First-principles data

Cs2ZnGe3S8 (P21/c) was studied in B3LYP (remark: it relaxed far from the starting structure), where its lattice constant a equals 7.449 Å, its lattice constant b equals 17.447 Å, its lattice constant c equals 16.283 Å and its cell angle β equals 120.02 degrees.

In experiments on Sr(NO3)2 (Pa-3), a = 7.83 Å (G2_1 type, cubic). Sr(NO3)2 (Pa-3) was studied in r2SCAN+D3, where its lattice constant a equals 7.727 Å.

When NaF (Fm-3m) is measured, a = 4.62 Å (298 K). Within DFT (PBE), rock salt NaF (Fm-3m) is found to have a lattice constant a of 4.705 Å.

In the lab, SrGa2S4 (Fddd) shows a = 12.222, b = 20.501, c = 20.843 Å (orthorhombic layered, single crystal, 293 K, Fddd setting, single-crystal XRD, on the paper's own axes). SrGa2S4 (Fddd) was studied in DFT (PBE), where its lattice constant a equals 12.356 Å, its lattice constant b equals 20.765 Å and its lattice constant c equals 21.235 Å.